Q: What does DFT (PBEsol) give for L12 Ni₃Ge (at 4 GPa)?
A: The wavenumber of the lowest-lying optical phonon at the Brillouin zone centre (negative if imaginary) is 179.6 cm⁻¹.

Q: What does MS2 give for a sheet of ZrPtS2Se2 (+4.5% uniaxial strain along a shortest lattice vector, other dimensions held) (remark: doubtful)?
A: The E_vac − E_CBM is 5.22 eV.

Task: estimate the DFT-LDA result for ScB2N3 (P63/mcm).
Answer: mean atomic volume 13.3 A^3/atom

Task: estimate the hybrid DFT (HSE06) result for In₂GaAlP₄ (Cm, monoclinic) (lattice fixed to that of In₂GaAlAs₄).
Answer: theoretical smallest valence-to-conduction band gap at the same k-point 1.409 eV

Task: estimate the DFT (r2SCAN) result for AuSn₂Sb₂ (C222, orthorhombic) (remark: doubtful: the cells may differ in a second way, such as a distortion that only some of them made, so their differences needn't come from the stated change).
Answer: mean NN distance 2.832 Å

Q: What does BLYP give for CoRu (P6₃/mmc, hexagonal)?
A: The mean atomic volume is 13.1 A^3/atom.

Task: estimate the DFT (PBE) result for HfTiVN₃ (P3m1, trigonal) (ε_biax = +1.6% in the (112̄0) plane) (remark: doubtful).
Answer: mean atomic volume 10.3 A^3/atom

Task: estimate the SevenNet-0 (machine-learned potential) result for KLaHf₂O₆ (P4/mmm, tetragonal).
Answer: wavenumber of the lowest-lying optical phonon at the Brillouin zone centre (negative if imaginary) -53.05 cm⁻¹

Q: What does DFT-LDA give for ZrTe2 (P-3m1) (at 6 GPa)?
A: The resistivity–mean free path product in the basal plane is 15.91 10⁻¹⁶ Ω m² and the ρ0 × λ (∥ c) is 48.38 10⁻¹⁶ Ω m².

Task: estimate the DFT-LDA result for Se (C2/m, monoclinic).
Answer: average electron speed at the Fermi level 5.617 10⁵ m/s

Q: What does DFT (PBEsol) give for a nanosheet of GaSb (remark: doubtful)?
A: The DOS near EF (about ±0.2 eV) is 0.193 states/eV per atom.

Q: What does DFT (PBE) give for TaNbMoSi6 (P2221) (P2221 order with 100% unlike pairs) (remark: doubtful: it includes the strain energy of another functional's geometry)?
A: The energy difference ΔE with respect to the P2 ordered configuration is 0.675 meV/atom.

Q: What does DFT-LDA give for Sn₃S₄Se₂ (P3m1, trigonal)?
A: The me* is 0.32 mₑ.

Task: estimate the DFT (r2SCAN) result for Zr₅Mn₅Si₆ (P31m, trigonal) (remark: doubtful: it includes the strain energy of another functional's geometry).
Answer: enthalpy of formation -0.50 eV atom⁻¹

Task: estimate the DFT (PBE) result for PtNi₃Si₄ (Pmc2₁, orthorhombic).
Answer: enthalpy of formation -0.54 eV atom⁻¹

Q: What does DFT (PBEsol) give for Pd₅Al₃ (Pbam, orthorhombic) (ε_biax = +3% in the (010) plane)?
A: The DOS near EF (about ±0.4 eV) is 0.355 states/eV per atom, the E(ε) − E(0) is 19.28 meV/atom and the average in-plane stress (σxx + σyy)/2 (tensile > 0) is 6.608 GPa.

Q: What does HSE06@PBE give for Pb2CO3Br2 (P4/mbm)?
A: The theoretical smallest valence-to-conduction band gap at the same k-point is 3.739 eV.

Task: estimate the optB86b-vdW result for ReTiMo2Te8 (Pmm2).
Answer: total magnetic moment per atom 0.01 μB/atom

Q: What does DFT (PBE) give for Al₅BN₃P₃ (Cm, monoclinic)?
A: The DOS near EF (about ±0.4 eV) is 0.066 states/eV per atom.

Task: estimate the DFT (PBEsol) result for Mg₄S₂SeTe (R3m, rhombohedral).
Answer: enthalpy of formation -1.20 eV atom⁻¹

Q: What does MACE-MPA-0 (machine-learned potential) give for ordered Zr₀.₂₅Ti₀.₇₅O₂ (P2, monoclinic) (at 10 GPa)?
A: The mean atomic volume is 10.5 A^3/atom.

Task: estimate the DFT (r2SCAN) result for CaCo₂O₃ (Pmmn, orthorhombic).
Answer: total magnetic moment per atom 0.00 μB/atom

Q: What does PET-MAD-S 1.6+D3(BJ) (machine-learned potential) give for In3PAsSb (Cm)?
A: The enthalpy of formation is -0.29 eV atom⁻¹.

Q: What does DFT (PBE) give for CdMnAsCl (R3m, rhombohedral) (remark: not the ground state)?
A: The DOS near EF (about ±0.2 eV) is 0.397 states/eV per atom, the average electron speed at the Fermi level is 2.738 10⁵ m/s, the spin polarization P close to the Fermi level is -45.92 % and the highest spin magnetic moment among all atomic sites is 4.135 μ_B.

Q: What does MACE-MPA-0 (machine-learned potential) give for FePt₂Ni (P4/mmm, tetragonal) (remark: not the ground state)?
A: The C44 is 113.9 GPa, the Poisson's ratio (Voigt–Reuss–Hill average) is 0.316, the polycrystalline longitudinal elastic wave velocity vl is 4.720 km s⁻¹, the transverse elastic wave velocity in the polycrystal is 2.449 km s⁻¹ and the θD^el is 340.3 K.

Task: estimate the PBE+D3 result for BaS (P63/mmc) (+2.4% uniaxial strain along [1-100]).
Answer: mean atomic volume 33.3 A^3/atom
Experimentally, unstrained BaS (Fm-3m) has a volume of 32.58 Å³/atom (diffraction).

Task: estimate the DFT (r2SCAN) result for Sr₂ZrSnO₆ (P4/mbm, tetragonal).
Answer: enthalpy of formation -3.08 eV atom⁻¹

Task: estimate the HSEsol result for cubic perovskite SrTiO₃.
Answer: theoretical VBM–CBM gap 3.31 eV
Experiment gives it a band gap of 3.25 eV (perovskite, ellipsometry).

Task: estimate the DFT (PBE) result for Pb₃ZrTi₂O₉ (Cmm2, orthorhombic) (+1.2% [010] uniaxial strain).
Answer: lattice parameter a 5.592 Å, unit cell dimension b 16.92 Å, c-axis lattice parameter 4.489 Å, ρ 7.446 g/cm³, mean NN distance 2.023 Å and minimum distance from O to its nearest neighbors 1.745 Å

Task: estimate the rigid-ion Morse (force field) result for Ba₂ZrSnO₆ (Fm3̄m, cubic) (ε_biax = +2% in the (001) plane).
Answer: E(ε) − E(0) 11.46 meV/atom and average in-plane stress (σxx + σyy)/2 (tensile > 0) 6.089 GPa

Q: What does DFT (r2SCAN) give for AlYO3 (P3m1) (remark: doubtful: it includes the strain energy of another functional's geometry)?
A: The enthalpy of formation is -3.26 eV atom⁻¹.
Measurements on AlYO3 (perovskite, Pnma) find a formation enthalpy of -1813.4 kJ/mol (298 K).

Task: estimate the DFT (r2SCAN) result for YLuAl₂O₆ (P3̄m1, trigonal) (+2% biaxial strain in (101̄0), no Poisson relaxation).
Answer: me* 0.39 mₑ